DFT results

PuAl3 (Pm-3m) / TM / net magnetic moment μ 0.0 μ_B/atom
HfRuFeGe (F-43m), on the lattice of TiRuFeGe / HSE06 / net magnetic moment μ 0.0 μ_B/atom
Ti2RuO6 (P312), -1.5% biaxial strain parallel to (0001) / GGA-PBEsol / net magnetic moment μ 0.2 μ_B/atom
Co2ZrY (P4/mmm) / MS0 (remark: doubtful) / net magnetic moment μ 0.4 μ_B/atom
Mn3PO7 (R3m) / GGA-PBEsol / net magnetic moment μ 1.1 μ_B/atom
AlFe2B2 MAB phase, under uniaxial strain of +3.6% in the [100] direction / WC / net magnetic moment μ 0.5 μ_B/atom; vs lab value: unstrained AlFe2B2 (Cmmm): saturation moment per atom = 0.48 μB (2 K, saturation magnetisation)
GaCrMn2O6 (R3) / r²SCAN / net magnetic moment μ 0.5 μ_B/atom
Sc2RuFeO6 (P4/mmm) / optB86b-vdW+U+SOC / net magnetic moment μ 0.6 μ_B/atom
rock-salt neptunium monosulfide / HSE06+SOC / net magnetic moment μ 1.7 μ_B/atom
trimanganese silicide (Pm-3n), at the lattice parameters of Mo3Si / r2SCAN+SOC / net magnetic moment μ 2.8 μ_B/atom
Ni8N (Fm-3m), AFM, alternating (111) planes / TASK / net magnetic moment μ 0.0 μ_B/atom
Mn2Ni5Cu (I4/mmm) / rMS-RPBEl / net magnetic moment μ 1.2 μ_B/atom